Simulation summary

- AsSi₁₅Zr₄₈ (space group P1): r²SCAN mass per unit volume 6.12 g/cm³, ΔE vs. competing phases 21 meV atom⁻¹, E_coh per atom 6.02 eV/atom, N(EF) 1.00 per eV per atom
- N₄ScTi₃ (space group Cmmm): r²SCAN, for its lowest face surface energy 1.45 J m-2, work function 2.55 eV
- Hg₂O₇Sb₂ pyrochlore, (111) facet: GGA-PBEsol surface energy per unit area 1.2 J m-2
- BaCaF₂Mg₂P₂ (space group P4/nmm): an estimate of Ce³⁺'s light (r²SCAN+U ΔSCF and a learned potential's force constants, scaled to measurement) estimated Eem (Ce³⁺, 5d→4f) 2.38 eV
- ThB6 (space group Pm-3m): r²SCAN atomic volume 10 Å³ per atom [lab value: volume = 9.80 Å³/atom (diffraction)]
- KPrF4 (space group Pnma): r²SCAN+rVV10 (remark: 4f moments left out) magnetic moment per atom 0.0 μ_B/atom
- AuCu3-type NdPt₃, (310) facet: DFT-LDA surface energy per unit area 1.8 J m-2
- CuGa₅O₈ (space group F-43m): r²SCAN atomic volume 10 Å³ per atom
- LaAu4In2 (space group I4/mmm), (101) surface: r²SCAN surface energy per unit area 0.7 J m-2
- SiSn₃ (space group P-4m2), face: (0 0 1): a learned potential, on slabs that it relaxed and DFT didn't ⟨γ⟩_Wulff (MLIP-relaxed slabs, not DFT-relaxed) 0.90 J m-2, surface area share of the dominant form in the equilibrium morphology (slabs relaxed by ML potential, not DFT) 28 %, Wulff shape flatness (MLIP-relaxed slabs, no DFT relaxation) 1.04, elongation of the Wulff construction from slabs optimized with a machine learning interatomic potential but not with DFT 1, sphericity of the equilibrium crystal shape from slabs relaxed with a machine-learning potential rather than DFT 0.98, A({001})/A_total in the Wulff construction (slabs relaxed by MLIP only, not DFT) 2 %
- F₃O₂Re (space group Cmce), (001) facet: r²SCAN+rVV10 E_vac − E_VBM 9.3 eV
- Y3AlO6 (space group Cmc21): HSE calculated direct band gap 6.24 eV, mass per unit volume 4.98 g/cm³, ΔE vs. competing phases 18 meV atom⁻¹